BP [Fmm2] | GFN1-xTB (tight binding) | computed smallest direct gap: 0.788 eV; vs experimental value: BP (F-43m): smallest direct gap = 4.25 eV (film, photo- and electroreflectance)
scandium bismuth aluminum oxide ScBiAl<sub>2</sub>O<sub>6</sub> [R3, no. 146] | PBE0 (remark: doubtful: the step to a band edge, which was taken from another method's bands, may not hold here) | computed smallest direct gap: 5.106 eV
barium calcium iron hydride BaCaFeH<sub>6</sub> [F-43m, no. 216] | r²SCAN | computed smallest direct gap: 1.837 eV
Al10P8SbAs [Pm], on the lattice of Ga10P8SbAs | LDA | computed smallest direct gap: 0.378 eV
GaAl3PAs3 [R3m], +1% biaxial strain in the (0001) plane | PBE | computed smallest direct gap: 1.161 eV
GaAl<sub>2</sub>BN<sub>4</sub> [P3m1, no. 156] | PBE0@PBE | computed smallest direct gap: 5.314 eV
HfZr2SiO8 [I-42m] | PBEsol | computed smallest direct gap: 4.423 eV
germania (GeO<sub>2</sub>) [Ima2, no. 46] | PBE | computed smallest direct gap: 3.985 eV; vs experimental value: GeO2 (rutile, P42/mnm): band gap = 4.68 eV
tetragonal PbSiS4 [No. 82], at 6 GPa | PBE+D3 | computed smallest direct gap: 0.343 eV
In3PAs2 [P3m1] | HSEsol | computed smallest direct gap: 0.579 eV; vs experimental value: In3PAs2 (alloy, F-43m): band gap = 0.7 eV (0 K, transmission edge and photoluminescence)
CsPbBr2Cl [P4/mmm], +2% biaxial strain in the (110) plane | PBEsol | computed smallest direct gap: 1.311 eV; vs experimental value: unstrained CsPbBr2Cl (alloy, Pnma): band gap = 2.59 eV
Si<sub>3</sub>CO<sub>8</sub> [C2, no. 5], +1.5% (001) biaxial strain, out-of-plane dimension fixed | PBE0@PBE | computed smallest direct gap: 8.555 eV
tin zinc oxide SnZnO<sub>2</sub> [P4mm, no. 99], at a pressure of 2 GPa | r²SCAN | computed smallest direct gap: 1.387 eV
ordered Si<sub>0.5</sub>Ge<sub>0.5</sub> [R-3m, no. 166], under uniaxial strain of +1% in the [0001] direction | r²SCAN | computed smallest direct gap: 1.368 eV
chalcopyrite AgAlSe2 [I-42d], +1.5% biaxial strain in the (110) plane | SCAN | computed smallest direct gap: 1.490 eV; vs experimental value: unstrained AgAlSe2 (I-42d): band gap = 2.55 eV
ordered In<sub>0.75</sub>Ga<sub>0.25</sub>Se [P3m1, no. 156], shear strain of +5.4% between the [1-100] and [0001] directions | HSE06@PBE | computed smallest direct gap: 0.918 eV
ordered Ge<sub>0.5</sub>Si<sub>0.5</sub>O<sub>2</sub> [F-43m, no. 216] | r²SCAN | computed smallest direct gap: 4.941 eV
sodium tantalum niobium oxide Na<sub>2</sub>TaNbO<sub>6</sub> [Pmm2, no. 25] | PBEsol | computed smallest direct gap: 2.095 eV
hafnium tin sulfide HfSn<sub>3</sub>S<sub>8</sub> [C2/m, no. 12], ε<sub>biax</sub> = +0.5% in the (100) plane | TPSS | computed smallest direct gap: 1.116 eV
bayerite H<sub>3</sub>AlO<sub>3</sub> [P2<sub>1</sub>/c, no. 14], ε<sub>biax</sub> = -1% in the (100) plane | PBEsol+D3(BJ) | computed smallest direct gap: 5.573 eV
tantalum niobium sulfide TaNbS<sub>5</sub> [Pmn2<sub>1</sub>, no. 31] | MS2 | computed smallest direct gap: 1.138 eV
TiNiSi [F-43m], +1.6% uniaxial strain along [111], other dimensions held | GW (G0W0 from PBE) | computed smallest direct gap: 1.983 eV
cesium bismuth tantalum chloride Cs<sub>4</sub>BiTaCl<sub>12</sub> [R-3m, no. 166], ε<sub>biax</sub> = -0.5% in the (0001) plane | PBE0@PBE | computed smallest direct gap: 3.069 eV
indium(III) phosphide (InP) | PBE+D3(BJ) | computed smallest direct gap: 0.643 eV; vs experimental value: band gap = 1.29 eV (zincblende, 300 K)
Ruddlesden-Popper strontium orthostannate [I4/mmm, no. 139], +1.6% (110) biaxial strain, out-of-plane dimension fixed | HSE06@PBE | computed smallest direct gap: 4.538 eV; vs experimental value: unstrained Sr2SnO4 (Cmce): optical gap = 4.6 eV (roughly, at an unstated temperature, by optical absorption)
Lu<sub>2</sub>C<sub>2</sub>O<sub>7</sub> [C2/m, no. 12] | HSE06@PBE | computed smallest direct gap: 6.275 eV
clinocervantite (diantimony tetroxide) | HSE06@PBE | computed smallest direct gap: 3.374 eV; vs experimental value: SbO2 (Pna21): band gap = 3.26 eV (powder, UV-vis absorption at room temperature)
tin hafnium oxide SnHfO<sub>4</sub> [P-42<sub>1</sub>m, no. 113], under uniaxial strain of -3% in the [110] direction | r2SCAN+rVV10 | computed smallest direct gap: 3.396 eV
WSSe [R3m, no. 160] | LDA | computed smallest direct gap: 1.891 eV; vs experimental value: WSSe (alloy, P63/mmc): optical gap = 1.77 eV (1 layer, micro-photoluminescence peak)
copper indium scandium oxide Cu<sub>2</sub>InScO<sub>4</sub> [P-3m1, no. 164] | GW (G0W0 from PBE) | computed smallest direct gap: 2.001 eV
antimony(III) telluride (Sb<sub>2</sub>Te<sub>3</sub>), isolated sheet | PBE | computed smallest direct gap: 0.930 eV
ScInN2 [C2/m] | PBE | computed smallest direct gap: 1.452 eV